Calculated properties

In the lab, unstrained V3Pb (Pm-3n) shows a volume of 15.04 Å³/atom (diffraction). hexagonal V3Pb in P63/mmc (-1% biaxial strain in the (0001) plane) was studied in PET-OMat-S (machine-learned potential), where its average volume per atom equals 16.2 Å³/atom.

Pd2Ni6Ge7Si in Pm (-1% biaxial strain in the (001) plane) was studied in SevenNet-0 (machine-learned potential), where its average volume per atom equals 14.1 Å³/atom.